At the MACE-MPA-0 (machine-learned potential) level, cubic CrIn4 (Im-3m, #229) shows a V/N of 25 Å³/atom. At the DFT-r2SCAN level, tetragonal Al2CuNiTi2Zn2 (P-4m2, #115) shows a V/N of 14 Å³/atom. At the SevenNet-l3i5+D3(BJ) (machine-learned potential) level, Sc7InN8 (I4/mmm) shows a V/N of 11 Å³/atom. According to DFT-HSE06, tetragonal BrI5MnRb2 (I4mm, #107) has a V/N of 41 Å³/atom. At the optB88-vdW level, monoclinic BiLaNa2SSe3 (Pm, #6) shows a V/N of 27 Å³/atom. According to DFT (LDA), cubic Ag3Pt (Pm-3m, #221) has a V/N of 16 Å³/atom. According to DFT-r2SCAN, MgScPt (Cmcm) (-4.5% biaxial strain in the (001) plane) has a V/N of 18 Å³/atom. According to DFT-r2SCAN, inverse perovskite InNTi3 has a V/N of 15 Å³/atom. According to vdW-DF3-opt1, monoclinic SSeSi (C2/m, #12) (biaxially strained by -3% in the (001) plane) (remark: doubtful: it relaxed to a cell whose proportions differ from the given one's by over 8%) has a V/N of 24 Å³/atom. At the DFT-r2SCAN level, hexagonal ordered Al0.5In0.5Zr2C (P-6m2, #187) shows a V/N of 18 Å³/atom. According to WC, tetragonal Ca2La4NOSn2 (I4/mmm, #139) has a V/N of 25 Å³/atom. At the DFT-r2SCAN level, BaSrHf3S8 (Cm) shows a V/N of 26 Å³/atom. At the DFT-PBEsol level, orthorhombic Ge3NiPd2Ti3 (Amm2, #38) (+1.5% [100] uniaxial strain) shows a V/N of 15 Å³/atom. Measurements on CaAl2O4 (P21/c) find a volume of 12.76 Å³/atom (diffraction). At the DFT-PBEsol level, orthorhombic monocalcium aluminate (Cmcm, #63) shows a V/N of 9 Å³/atom. According to HSE12s, orthorhombic Co2HfZnZr (Imm2, #44) has a V/N of 15 Å³/atom. At the DFT (LDA) level, tetragonal AlMgZr6 (P4/mmm, #123) shows a V/N of 20 Å³/atom. According to DFT (LDA), cubic AlCu2 (Fm-3m, #225) has a V/N of 14 Å³/atom. At the vdW-DF-cx level, cubic Co2VZn (Fm-3m, #225) shows a V/N of 11 Å³/atom. At the mBEEF level, tetragonal ordered KLiSe0.5Te0.5 (P4mm, #99) (-2.4% [110] uniaxial strain) shows a V/N of 27 Å³/atom. At the HISS level, rhombohedral BiBrSr2 (R-3m, #166) shows a V/N of 38 Å³/atom. According to DFT-r2SCAN, trigonal ordered Cs0.5Rb1.5KAs (P3m1, #156) has a V/N of 42 Å³/atom. Experiment gives Bi4Te3 (R-3m) at ambient pressure a volume of 34.22 Å³/atom (diffraction). According to r2SCAN+D3(BJ), pilsenite (Bi4Te3) (at 1.5 GPa) has a V/N of 34 Å³/atom. At the DFT-PBEsol level, monoclinic ordered Sc0.8Ga0.2N (C2/m, #12) shows a V/N of 11 Å³/atom. In the lab, C (R-3m) at ambient pressure shows a volume of 8.74 Å³/atom (diffraction). At the DFT (LDA) level, 3R graphite (carbon) (at 3 GPa) shows a V/N of 8 Å³/atom. According to DFT-r2SCAN, tetragonal ordered BeGe0.5Si0.5As2 (I-4, #82) has a V/N of 19 Å³/atom. At the DFT-r2SCAN level, Ag2Al2SeS3 (C2) shows a V/N of 22 Å³/atom. According to r2SCAN+SOC, Ag2PbSnCl6 (R3) has a V/N of 28 Å³/atom. According to HSE12s+SOC, trigonal CNNb2Ta2 (P3m1, #156) (biaxially strained by +2% in the (11-20) plane) has a V/N of 14 Å³/atom. At the DFT-r2SCAN level, tetragonal AlTaZn2 (P4/mmm, #123) shows a V/N of 15 Å³/atom. According to r2SCAN+rVV10, rhombohedral Br6PbSrTl2 (R3, #146) has a V/N of 38 Å³/atom. According to MACE-MPA-0 (machine-learned potential), orthorhombic tin ditelluride (Pnnm, #58) (remark: doubtful: it relaxed to a cell whose proportions differ from the given one's by over 8%) has a V/N of 37 Å³/atom. At the revTPSS level, orthorhombic ordered W0.75Mo0.25C (Cmm2, #35) shows a V/N of 10 Å³/atom.